Calculated properties

* α-silicon nitride, Ce_Si center (site 2 of 2), substituted fraction x = 1/12: r2SCAN+rVV10 calculated widest gap in the density of states around E_F 2.047 eV, calculated electronic gap between occupied and empty levels 2.047 eV; vs measured: undoped Si3N4 (P31c): optical gap = 5.6 eV (powder, diffuse reflectance edge)
* Mg2PCl (R3m), Te substituting for Cl, under +1.2% of biaxial strain in the (0001) plane (on the ordered crystal's own axes), 1 in 7: PBE (remark: doubtful: the moment doesn't fit the electron count, so bands are partly filled on this k-mesh) calculated widest gap in the density of states around E_F 0.669 eV, calculated electronic gap between occupied and empty levels 0.000 eV
* BiSb3Se3Te3 (Cm, No. 8): PBE0 calculated widest gap in the density of states around E_F 0.587 eV, calculated electronic gap between occupied and empty levels 0.587 eV
* InAl3O6 (R3): PBE+D3(BJ) calculated widest gap in the density of states around E_F 3.792 eV, calculated electronic gap between occupied and empty levels 3.792 eV